At the DFT-PBEsol level, ScInGa2O6 in R3, No. 146 ((0001)-plane biaxial strain: -1.5%) shows a strain perpendicular to the (0001) plane of 1.354 %.
According to mBJ, HfTiI8 in P2, No. 3 has a hole effective mass (harmonic mean over directions) of 0.746 m0.
At the DFT (LDA) level, PtS2 in P-3m1, No. 164 ((0001) plane strained biaxially by +1.6%, remaining dimensions unchanged) shows a lowest zone-center optical phonon frequency (negative if imaginary) of 287.4 1/cm.
According to DFT-PBE, LiHgC12 in P6/mmm, No. 191 (remark: doubtful: it relaxed to a cell whose proportions differ from the given one's by over 8%) has a formation energy from the elements of -0.11 eV atom⁻¹.
According to PET-OMat-S (machine-learned potential), Cs2RuCl6 in Fm-3m, No. 225 has a G_Hill of 5.78 GPa, a Young's modulus E in the Hill approximation of 14.53 GPa, a c11 of 15.88 GPa, a c12 of 7.04 GPa, a c44 of 6.91 GPa and a ν (Hill average) of 0.257.
According to DFT-r2SCAN, YLuSi2O7 in C2, No. 5 has a mean atomic volume of 12.8 Å³/atom.
At the DFT-PBE level, Ru2CO in P-6m2, No. 187 shows a N(E) within ~0.2 eV of E_F of 0.880 states/eV per atom.
According to AM05, ZrTi4N5 in I4/m, No. 87 (+2.4% [100] uniaxial strain) has a mean atomic volume of 10.0 Å³/atom.
According to DFT-PBEsol, CuIn5O8 in F-43m, No. 216 (+1.5% [001] uniaxial strain) has a theoretical band gap of 0.00 eV.
At the DFT-PBEsol level, PdPtS2 in P-3m1, No. 164 shows a crystal density of 9.459 g/cm³, an average nearest-neighbor distance of 2.492 Å, an a-axis length of 3.618 Å, a lattice parameter c of 5.663 Å and an average S-site bond length (6 nearest neighbors) of 2.525 Å.
At the PBE+U level, CsFeCrF6 in Imma, No. 74 shows a mean atomic volume of 16.7 Å³/atom.
According to PBE+D3(BJ), Sn2GeSiO8 in I-4, No. 82 has a theoretical band gap of 1.49 eV.
At the DFT-r2SCAN level, NbP in Fm-3m, No. 225 (remark: doubtful: it includes the strain energy of another functional's geometry) shows a formation energy from the elements of -0.69 eV atom⁻¹.
At the DFT-PBE level, Pb7SnS4Se4 in Cmmm (-0.5% biaxial strain in the (100) plane) (remark: doubtful: the gap is so narrow that the bands may be crossed or inverted) shows a theoretical E_g^dir of 0.065 eV.
According to PBE+U, Ba4Co2O7 in Cmce, No. 64 has a mean atomic volume of 16.7 Å³/atom.
At the PET-MAD-S 1.6 (machine-learned potential) level, Ti3V2N5 in Immm (remark: without LO-TO splitting) shows a maximum zone-center phonon frequency (no LO-TO splitting) of 582 1/cm.
According to DFT-PBEsol, AlGaN2 in P4/mmm, No. 123 (+0.5% [110] uniaxial strain) has a strain energy per atom of 0.182 meV per atom and a uniaxial stress (+ tensile, − compressive) of 1.405 GPa.
According to DFT (LDA), diamond cubic Si in Fd-3m has a G_Hill of 63.21 GPa, a Young's modulus E in the Hill approximation of 155.7 GPa, a c11 of 160.8 GPa, a c12 of 64.32 GPa and a c44 of 75.75 GPa. Experiment gives it a shear modulus of 64.1 GPa, a Young's modulus of 160 GPa (300 K, nominal value), a C11 of 165.7 GPa (cubic, single crystal), a C12 of 64.4 GPa (single crystal) and a C44 of 80 GPa (single crystal, 300 K).
According to DFT-PBE, Y6ScInN8 in P2/m, No. 10 ((001)-plane biaxial strain: +0.5%) has a hole effective mass (harmonic mean over directions) of 0.439 m0, a strain energy per atom of 0.731 meV per atom and a half-trace of the in-plane stress tensor (compression negative) of 1.799 GPa.
At the DFT-PBE level, zinc-blende MgTe shows a theoretical band gap of 2.33 eV. Experiment gives it a band gap of 3.5 eV (quoted in the Experimental column of Table 1).
According to PBEsol+D3(BJ), KCdF3 in Pm-3m, No. 221 (in the unit cell of KZnF3) (remark: without LO-TO splitting) has a maximum zone-center phonon frequency (no LO-TO splitting) of 742 1/cm.
According to DFT-PBEsol, Pb2STe in C2/m, No. 12 (ordered, space group R-3m) has a mean atomic volume of 29.3 Å³/atom.
At the MACE-MPA-0 (machine-learned potential) level, Ge5C3 in P-43m, No. 215 shows a calculated Vickers hardness (empirical relation) of 9.070 GPa, a v_L (polycrystal) of 6.737 km s⁻¹, a transverse elastic wave velocity in the polycrystal of 3.252 km s⁻¹ and a Debye temperature (elastic) of 445.4 K.
According to HSEsol, an atomically thin sheet of ZrTiSn2S8 (isotropic in-plane strain of +1.5%) has a theoretical band gap of 1.65 eV.